DFT results

r2SCAN meta-GGA gives Be3Cd2Se5 in #119 a formation energy of -0.79 eV/atom.

r2SCAN meta-GGA predicts that Ni4Ag3 in I4/mmm has a volume of 13.4 Å³/atom.

DFT (PBEsol) gives Y3FeSn in Pm-3m a density of states within about 0.2 eV of the Fermi level of 0.792 states/eV per atom.

optPBE-vdW predicts that Mg4Pd3Cu in Cmcm (remark: doubtful: it includes the strain energy of another functional's geometry) has a formation energy of -0.59 eV/atom.

DFT-LDA gives C6H5PO3 in #11 (under an applied pressure of 1 GPa) an electron effective mass of 2.49 m_e.

HSE06 hybrid DFT gives Al4TlRh5 in #123 a density of states within about 0.2 eV of the Fermi level of 0.216 states/eV per atom.

DFT (PBEsol) predicts that Zn3BaSi in #129 has a density of states within about 0.2 eV of the Fermi level of 0.506 states/eV per atom, a shear modulus (Hill average) of 35.01 GPa, a Young's modulus (Hill average) of 87.10 GPa, an elastic constant C11 of 96.88 GPa, an elastic constant C12 of 35.59 GPa and an elastic constant C13 of 42.78 GPa.

rVV10 gives MoZnO4 in #15 an electron effective mass of 3.54 m_e.

DFT-LDA predicts that MnSrGe in #129 has a formation energy of -0.26 eV/atom.

OFR2 predicts that Al3CoRh2 in #123 has a magnetic moment of 0.06 μB/atom.

r2SCAN meta-GGA predicts that In5Pd in #123 (ε_[110] = -0.75%, uniaxial) has a volume of 25.1 Å³/atom.

DFT (PBEsol) predicts that Y2LaCaTe4 in #74 (Imma ordering, 62% unlike pairs) has a longitudinal speed of sound in a polycrystal of 4.031 km/s, a transverse speed of sound in a polycrystal of 2.196 km/s and an elastic Debye temperature of 234.9 K.

LAK predicts that La2RbCsO4 in #187 (ε_[1-100] = -3%, uniaxial) has a volume of 20.7 Å³/atom.

DFT (PBEsol) gives CdNiAu4 in #123 a density of states within about 0.2 eV of the Fermi level of 0.414 states/eV per atom.

DD-r2SCANH predicts that C10H4O2S4 in #2 has a theoretical band gap of 3.01 eV.

DFT (PBEsol) gives Cu4HF3 in #221 (remark: without LO-TO splitting) a highest zone-center phonon of 279 cm-1.

DFT-LDA predicts that Ti2SiMoC4 in #156 has a density of states within about 0.2 eV of the Fermi level of 0.293 states/eV per atom.

r2SCAN meta-GGA predicts that SnSe in #187 has a bulk modulus of 46 GPa. In experiments on SnSe (GeS-type orthorhombic (Phase I), Pnma), the bulk modulus is 39.8 GPa (powder, 300 K, EOS fit to synchrotron XRD P-V data).

DFT (PBEsol) gives Ni9PtFe2 in #65 (+3% strain along [001], no Poisson relaxation) a density of states within about 0.4 eV of the Fermi level of 1.123 states/eV per atom, a spin polarisation near the Fermi level of -52.61 %, a largest spin moment on one atom of 2.861 μB and a uniaxial stress, positive in tension of 8.438 GPa.

HSE06 hybrid DFT predicts that Pb3Sn2MgS6 in C2/m has a theoretical band gap of 0.59 eV.

r2SCAN meta-GGA predicts that NbGe in #71 (ε_[100] = -0.75%, uniaxial) has a longest distance from Ge to its first shell of neighbours of 2.724 Å and a mean transverse strain of 0.150 %.

r2SCAN meta-GGA gives Y2O3 in #60 a density of 5.318 g/cm³, a mean distance to the nearest neighbour of 2.235 Å, a lattice constant a of 8.323 Å, a lattice constant b of 5.764 Å, a lattice constant c of 5.879 Å and a shortest distance from Y to another atom of 2.232 Å. When Y2O3 (cubic, Ia-3) is measured, the density is 5 g/cm³.

sX-LDA predicts that SnCdTlKTe4 in #23 has a theoretical smallest direct gap of 1.538 eV.

HSE06 hybrid DFT predicts that ZnNa2SiTe4 in #82 (under an applied pressure of 2 GPa) (remark: doubtful: it relaxed to a cell whose proportions differ from the given one's by over 8%) has an electron effective mass of 0.87 m_e.

DFT (PBEsol) predicts that In5PdY3 in #189 (ε_[1-100] = -0.75%, uniaxial) has a volume of 23.2 Å³/atom.

PBE0 gives C8H10S4 in #4 a theoretical band gap of 3.77 eV.

HSE06 hybrid DFT predicts that SnPb2SrTe3S in #6 (+2% strain along [100], no Poisson relaxation) has a theoretical band gap of 1.18 eV.

AM05 gives Ru2Co3Mo3 in #25 (remark: doubtful: it includes the strain energy of another functional's geometry) a formation energy of 0.19 eV/atom.

mBJ predicts that Cd3BeMg2Te6 in #156 has a theoretical smallest direct gap of 2.047 eV.

PET-MAD-S 1.6 (machine-learned potential) gives Cu2B2S3Se in #7 (ε_[100] = -3%, uniaxial) an energy relative to the unstrained cell of 6.658 meV/atom and a uniaxial stress, positive in tension of -4.667 GPa.

r2SCAN+D3(BJ) predicts that N in #4 (under an applied pressure of 4 GPa) (remark: doubtful) has a mean distance to the nearest neighbour of 1.105 Å.

HSE06 hybrid DFT gives Tl2GaFe3 in #123 a largest spin moment on one atom of 3.026 μB.